First-principles data

[PBEsol+D3(BJ)] γ-GaSe (R3m), +1.6% biaxial strain in the (0001) plane, other dimensions held: calculated band gap = 0.4 eV [measured: unstrained GaSe (R3m): band gap = 2.0 eV]
[LDA] PtS2, sheet: calculated band gap = 1.8 eV
[PBE0] BaCuTeF (P4/nmm): calculated band gap = 2.5 eV [measured: band gap = 2.3 eV (298 K, bulk sample)]
[revPBE] SrLi₄CTe (R3m), under an applied pressure of 6 GPa (remark: doubtful: the gap is so narrow that the bands may be crossed or inverted): calculated band gap = 0.1 eV